Simulation summary

* GaAlO₃ (R3c), (112̄0) facet, 9.7 Å film: HSE06@PBE calculated bandgap 4.12 eV; vs measured: GaAlO3 (alloy, R-3c): band gap = 6.45 eV (film, XPS energy-loss onset)
* Ca2CuO2Br2 (I4/mmm): PBE+D3(BJ) calculated bandgap 0.00 eV